Computed values

| crystal | space group | case | method | remark | cell volume per atom [A^3/atom] | measured |
|---|---|---|---|---|---|---|
| LaAsTe | P4/nmm | - | AM05 | - | 27.3 | LaAsTe (Pnma): volume = 28.05 Å³/atom (153 K, diffraction) |
| O3 Si1 Sr1 | No. 221 | uniaxially strained by +1.5% along [110] | PBEsol | - | 9.8 | unstrained O3 Si1 Sr1 (C2/c): volume = 14.87 Å³/atom (293 K, diffraction) |
| Bi2 Te5 | No. 12 | - | MACE-MPA-0+D3(BJ) (machine-learned potential) | doubtful: it relaxed to a cell whose proportions differ from the given one's by over 8% | 33.4 | - |
| K3Mg2BiO6 | C2/m | - | HSE06 | - | 13.6 | - |
| B7 N5 P2 | No. 119 | at 20 gigapascals | PET-OMat-S+D3(BJ) (machine-learned potential) | - | 6.8 | - |
| Ca1 Se3 | No. 63 | - | TM | - | 25.9 | - |
| Ga2PbBr6 | R3 | -1.5% biaxial strain in the (0001) plane | HSE06+D3 | - | 34.8 | - |
| S3 Se1 Sn2 Zn2 | No. 8 | - | PBEsol | - | 22.1 | - |
| 3R-NbS2 | - | - | HSE06+D3(BJ) | - | 18.1 | - |
| Ag1 Ba1 Ga1 Zn2 | No. 44 | at 2 gigapascals | vdW-DF2 | - | 25.0 | - |
| C1 La1 Mo2 Si2 | No. 123 | - | r2SCAN | - | 16.4 | - |
| Ag1 Ga1 Se2 | No. 166 | - | rMS-RPBEl | - | 20.5 | Ag1 Ga1 Se2 (I-42d): volume = 24.26 Å³/atom (diffraction) |
| Au1 K3 Se2 | No. 167 | - | MS-B86bl | - | 37.6 | volume = 34.49 Å³/atom (diffraction) |
| NiPdZn2As2 | P-4m2 | - | BEEF-vdW | - | 17.0 | - |
| ordered Mo0.5W0.5Rh3 | No. 187 | - | LDA | - | 13.7 | - |
| Ir2 Pd1 Zn3 | No. 123 | - | HSEsol | - | 13.4 | - |
| B2 Ga1 P3 | No. 156 | at 4 gigapascals | SevenNet-0 (machine-learned potential) | - | 13.7 | - |
| Ni5 Sn1 | No. 65 | - | HSE06 | - | 11.8 | - |
| Mg1 Zr3 | No. 139 | (001) biaxial strain, ε = -1.5% | PBEsol | - | 21.2 | - |
| Al2 As3 Bi1 Ga2 | No. 35 | - | PBEsol | - | 24.9 | - |
| Mg1 S1 Se2 Te2 Zn4 | No. 8 | - | SevenNet-0 (machine-learned potential) | - | 25.8 | - |
| Al2 Bi1 Se1 | No. 166 | - | MS-B86bl | - | 22.9 | - |
| Zn3Ge3P3SbAs2 | Cm | - | HSE06 | - | 22.5 | - |
| Pt1 S2 | No. 186 | - | PET-MAD-S 1.6+D3(BJ) (machine-learned potential) | - | 18.9 | Pt1 S2 (P-3m1): volume = 18.26 Å³/atom (diffraction) |